First-principles data

BaSnS2 (P2_1/c, no. 14), on the r2SCAN+rVV10 structure by CAM-B3LYP → calculated energy gap 4.97 eV; vs measured: band gap = 2.4 eV (monoclinic)
BaHgSe2 (Pmc2_1, no. 26), on the r2SCAN+rVV10 structure by evGW0 → calculated energy gap 1.99 eV; vs measured: band gap = 1.56 eV (optical diffuse reflectance spectroscopy)
Cs2Ag2TiS4 (P4_2/mcm, no. 132) by RPBE → calculated energy gap 1.77 eV; vs measured: band gap = 2.44 eV (optical absorption)
BiSeI (bismuth selenoiodide) (Pnma, no. 62), on the r2SCAN+rVV10 structure by HISS → calculated energy gap 2.41 eV; vs measured: optical gap = 1.32 eV (light polarised E perpendicular to c)